{"compound": "monoclinic InSb3STe5", "space_group": "Cm", "method": "r2SCAN-L", "remark": "doubtful: it includes the strain energy of another functional's geometry", "E_form [eV atom⁻¹]": -0.20}
{"compound": "SrCaI4", "space_group": "P2/m", "system": "+2% biaxial strain in the (100) plane, other dimensions held", "method": "HISS+SOC", "theoretical direct band gap [eV]": 4.850}
{"compound": "Cs2TiBr4Cl2", "space_group": "I4/mmm", "method": "DD-RSH-CAM+SOC", "theoretical E_gap [eV]": 4.33}
{"compound": "Lu2S2Se", "space_group": "Immm", "method": "r2SCAN meta-GGA", "ε_s": 13.7}
{"compound": "tetragonal Cs4RbCuO2Se", "space_group": "P4/mmm", "method": "MACE-MPA-0 (machine-learned potential)", "lowest optical-branch frequency at the BZ center (negative for an imaginary mode) [cm^-1]": 20.69}
{"compound": "orthorhombic Ba3SeTe2", "space_group": "Immm", "method": "PET-MAD-S 1.6 (machine-learned potential)", "E_form [eV atom⁻¹]": -2.24}
{"compound": "orthorhombic Ta2Nb2CN3", "space_group": "Amm2", "method": "DFT (PBEsol)", "average DOS within approximately ±0.2 eV of the Fermi level [states/eV per atom]": 0.400, "VRH shear modulus G [GPa]": 217.6, "Young's modulus (Voigt–Reuss–Hill average) [GPa]": 536.7, "Hill-averaged Poisson ratio": 0.233, "polycrystalline longitudinal elastic wave velocity v_l [km/s]": 7.346, "polycrystalline transverse sound velocity [km/s]": 4.334}
{"compound": "FePd", "space_group": "I41/amd", "method": "DFT (PBEsol)", "remark": "without LO-TO splitting", "maximum zone-center phonon frequency (no LO-TO splitting) [cm^-1]": 230}
{"compound": "tetragonal Ni2CuSn", "space_group": "I-4m2", "measured": "Ni2CuSn (Fm-3m): volume 13.05 Å³/atom (diffraction)", "method": "DFT (PBEsol)", "volume [Å³/atom]": 12.8}
{"compound": "beta-gold monoselenide", "space_group": "C2/m", "system": "uniaxial ε_[001] = +1.5%, ε_⊥ = 0", "measured": "unstrained AuSe (α, C2/m): band gap 0.6 eV (bulk)", "method": "rVV10", "theoretical E_gap [eV]": 0.00}
{"compound": "hexagonal YC8", "space_group": "P6/mmm", "method": "optB86b-vdW", "average DOS within approximately ±0.2 eV of the Fermi level [states/eV per atom]": 0.189}
{"compound": "Cs2GeCl5Br", "space_group": "I4mm", "method": "HISS", "electron effective mass [mₑ]": 0.62}